First-principles data

At the PBEsol level, Cd5MnPt6 (space group #71) shows a speed of sound (longitudinal, polycrystalline) of 4.056 km s⁻¹, a polycrystalline shear wave velocity of 1.970 km s⁻¹ and a Debye temperature from elastic constants of 260.1 K.
Experimentally, NbN (hexagonal, P63/mmc) at ambient pressure has a = 2.968, c = 5.548 Å. Experimentally, NbN (δ, cubic, B1 (rock-salt), Fm-3m) at ambient pressure has a density of 8.2 g/cm³ (directly measured density). According to r2SCAN, anti-NiAs-type NbN (P = 1.5 GPa) has an a-axis length of 2.921 angstrom, a unit-cell parameter c of 5.840 angstrom, a calculated density of 8.227 g/cm3 and an average nearest-neighbor distance of 2.231 angstrom.
At the PET-OMat-S (machine-learned potential) level, TiCrAlC (space group #164) shows a G_H of 108.9 GPa, a VRH Young's modulus of 260.1 GPa, an elastic constant C11 of 279.5 GPa, an elastic constant C12 of 62.07 GPa, an elastic constant C13 of 81.20 GPa and an elastic constant C33 of 270.2 GPa.
According to PBEsol, Zr2PtNiSi2 (space group R3m) (remark: doubtful) has a mean electronic dielectric constant ε_∞ of 18.49 and a n_avg (long-wavelength limit, mean over directions) of 4.300.
At the PBEsol+DMFT level, CoPd2Zn (space group P4mm) (-0.75% biaxial strain in the (001) plane) shows a largest persistent d-electron local moment in the paramagnet of 1.515 μ_B, a largest instantaneous d-electron local moment of 1.795 μ_B and a m*/m_band of 6.667.
According to HSE06, AuPd2SnBi (space group P3m1) has a computed band gap of 0.0 eV.
At the r2SCAN level, FrKLiAuTe2 (space group P3m1) shows a calculated density of 5.736 g/cm3, an average nearest-neighbor distance of 3.104 angstrom, an a-axis length of 4.759 angstrom, a unit-cell parameter c of 10.64 angstrom and an average nearest-neighbor distance at the 3-coordinate Li site of 2.748 angstrom.
At the HSE06 level, La4Ge2SSe (space group #74) (Imma ordered phase, 46% dissimilar pairs) (remark: doubtful: it includes the strain energy of another functional's geometry) shows a formation energy per atom of -1.7 eV per atom.
At the optB86b-vdW level, LaCoSn6 (space group #123) (P = 1.5 GPa) shows an electronic DOS in a window of about ±0.2 eV centered on the Fermi energy of 0.793 states/eV per atom.
When K2S5 (P212121) is measured, the formation enthalpy is -469 kJ/mol (at 298 K, from a table of recommended values). According to r2SCAN, K2S5 (space group #12) has a formation energy per atom of -0.6 eV per atom.
At the r2SCAN level, Sn4HgSeTe4 (space group #107) shows a computed band gap of 0.0 eV.
According to HSE06, ordered Cr2Al0.5Ga0.5 (space group #129) has a volume of 12 Å3/atom.
According to LAK, C40 WAl2 (P = 6 GPa) has a computed band gap of 0.0 eV.
According to HSE06, Pb3STe2 (space group #71) ((010) plane strained biaxially by +1.5%) has a computed band gap of 1.0 eV.
According to HSE06, Sb2TeO6 (space group #68) has an absorption edge at α = 10 μm⁻¹ of 3.388 eV, a reflectance at 589 nm of 17.08 %, a RI at 589 nm of 2.409, an absorption index k at 589 nm of 0.000, a RI at 193 nm of 2.590 and an absorption index k at 193 nm of 1.162.
At the MACE-MPA-0 (machine-learned potential) level, V2CuGa (space group Ama2) shows a G_H of 36.36 GPa, a VRH Young's modulus of 99.03 GPa, a Poisson's ratio (Hill) of 0.362, a speed of sound (longitudinal, polycrystalline) of 4.798 km s⁻¹, a polycrystalline shear wave velocity of 2.232 km s⁻¹ and a Debye temperature from elastic constants of 315.2 K.
According to LDA, CaPtSe3 (space group #194) has an electronic DOS in a window of about ±0.2 eV centered on the Fermi energy of 0.211 states/eV per atom.
At the PBEsol+DMFT level, HfVPd10 (space group #12) shows a largest persistent d-electron local moment in the paramagnet of 1.380 μ_B, a largest instantaneous d-electron local moment of 2.257 μ_B and a m*/m_band of 1.779.
At the WC level, Sc4InSnC2 (space group #187) (remark: doubtful: it includes the strain energy of another functional's geometry) shows a formation energy per atom of -0.7 eV per atom.
According to LAK, TlPbCl3 (space group #62) has a computed band gap of 3.5 eV.
At the r2SCAN level, Pb2Hf7O16 (space group #148) shows a CBM effective mass of 0.78 mₑ.
According to LDA, BaBiLiSSe2 (space group #63) has a computed band gap of 1.3 eV.
According to r2SCAN-L, NbAu (space group #123) has a formation energy per atom of -0.1 eV per atom.
According to PET-OMat-S (machine-learned potential), MnFeCo3Ni3 (space group #99) ((001) biaxial strain, ε_∥ = +3.6%, ε_⊥ = 0) has an E_strained − E_unstrained of 29.91 meV/atom and a mean in-plane stress σ_∥ (positive = tensile) of 11.38 GPa.